First-principles data

Crystal	Symmetry	Case	experiment	Method	Remark	Result
cubic BaF2	-	-	band gap 10.5 eV	GW (G0W0@PBEsol)	-	computed band gap 9.77 eV
HfScN2	P4/mmm	m/n superlattice, m = 1, n = 1	-	revPBE	-	density of states within about 0.4 eV of the Fermi level 0.208 states/eV per atom
rorisite (CaFCl)	-	at 6 gigapascals	CaFCl (P4/nmm) at ambient pressure: volume 17.23 Å³/atom (diffraction)	DFT-PBEsol	-	volume 15.3 Å³/atom
KBa3	Fm-3m	-	-	PET-OMAD-S (machine-learned potential)	-	energy of mixing from K and Ba in the Im-3m structure 98.59 meV/atom
Ni2TlS2	I4/mmm	-	volume 18.36 Å³/atom (diffraction)	DFT-PBEsol	-	volume 17.3 Å³/atom
CrB-type NiB	-	(001)-plane biaxial strain: +2%	-	LDA (VWN)	-	density of states within about 0.2 eV of the Fermi level 0.296 states/eV per atom; mean Fermi velocity 4.405 10⁵ m/s
RbLuS2	R-3m	-	a = 3.973, c = 22.818 Å (diffraction)	DFT-PBEsol	-	density 5.321 g/cm³; mean distance to the nearest neighbour 2.832 Å; lattice constant a 3.936 Å; lattice constant c 22.65 Å; mean distance from the Lu site to its 6 nearest neighbours 2.691 Å
cubic SnTe	-	at 6 gigapascals	SnTe (Fm-3m) at ambient pressure: shear modulus 19.7 GPa (ultrasonic pulse echo), Young's modulus 51.2 GPa (ultrasonic pulse echo), C11 109.3 GPa (298 K), C44 11.72 GPa (298 K), Poisson's ratio 0.3 (ultrasonic pulse echo); SnTe (cubic, Fm-3m) at ambient pressure: C12 2.1 GPa (293 K)	DFT-PBE	-	shear modulus (Hill average) 33.92 GPa; Young's modulus (Hill average) 87.03 GPa; elastic constant C11 183.8 GPa; elastic constant C12 8.19 GPa; elastic constant C44 15.66 GPa; Poisson's ratio (Hill average) 0.283
rock-salt HfC	-	shear strain of +3% between the [001] and [110] directions	-	PET-MAD-S 1.6 (machine-learned potential)	without LO-TO splitting	highest zone-center phonon 420 cm-1
InAuPdAg	P3m1	-	-	DFT-PBEsol	-	resistivity times mean free path, ρλ (along c) 13.02 10⁻¹⁶ Ω m²
VFeSb	F-43m	at 6 GPa	-	GW (G0W0@PBE)	-	computed band gap 0.49 eV
WVC	I-4m2	-	-	DFT-PBEsol	-	volume 11.6 Å³/atom